First-principles data

LDA run on Ag3 Al1 Co4 (Cm, #8), ferromagnetic finished: calculated band gap = 0.0 eV
GGA-PBEsol run on La2V2C3 (C2/m) finished: formation energy = -0.3 eV/atom
MACE-MPA-0+D3(BJ) (machine-learned potential) run on Al2O3 (P63/mmc) finished: volume = 9 Å³/atom [measured: Al2O3 (R-3c): volume = 8.50 Å³/atom (diffraction)]
r²SCAN+D3(BJ) run on C4H9N7 (P21/m, #11) finished: electron effective mass = 2.05 m_e
rev-vdW-DF2 run on gray As (R-3m), +1.2% biaxial strain in the (0001) plane finished: energy relative to the unstrained cell = 2.116 meV/atom, mean in-plane stress, positive in tension = 1.460 GPa
OFR2 run on Ge1 H4 I3 N1 (R3, #146) finished: onset of strong absorption (10 per μm) = 2.276 eV, reflectance at 589 nm = 23.52 %, refractive index at 589 nm = 2.851, extinction coefficient at 589 nm = 0.286, refractive index at 193 nm = 1.930, extinction coefficient at 193 nm = 1.189
MACE-MPA-0 (machine-learned potential) run on UNi2B2C (I4/mmm) finished: formation energy = -0.4 eV/atom
r²SCAN run on CuIn3As2Se2 (P-4m2) finished: formation energy = -0.5 eV/atom